K2Mo3Se3 (P-6m2) / r²SCAN / volume 24.6 A^3/atom
ordered W0.5Mo0.5O3 (R3m) / r²SCAN / volume 14.1 A^3/atom
KBPO4F (Cc) / r2SCAN0 / volume 12.7 A^3/atom
Fe7Rh9 (Pm-3m) / r²SCAN / volume 13.5 A^3/atom
Li2AgPb (F-43m) / PBE / volume 19.3 A^3/atom [experiment: volume = 18.61 Å³/atom (diffraction)]
LaPd (Pnma) / r²SCAN / volume 25.5 A^3/atom
Ba2ZnMoO6 (Fm-3m) / r2SCAN+U / volume 13.3 A^3/atom
Tl2Ti2O7 (C2) / HSE06 / volume 16.4 A^3/atom
SnSe (R3m) / r2SCAN+rVV10 / volume 27.0 A^3/atom [experiment: SnSe (Fm-3m): volume = 27.27 Å³/atom (diffraction)]
Ho3Pd4Ge4 (Immm) / PBE / volume 18.8 A^3/atom [experiment: volume = 17.97 Å³/atom (diffraction)]
CsCl-type TiCo / PBE / volume 13.3 A^3/atom
Li3PS4 (I-42m) / r²SCAN / volume 19.5 A^3/atom
Na2GaBO4 (Pc) / r²SCAN / volume 10.7 A^3/atom
SrGe2 (Cmmm) / r²SCAN / volume 25.7 A^3/atom [experiment: SrGe2 (P-3m1): volume = 25.11 Å³/atom (diffraction)]
MnI2·2H2O (I-4m2) / r2SCAN+rVV10 / volume 16.6 A^3/atom
Cs2NaAu (R-3m) / PBE / volume 62.2 A^3/atom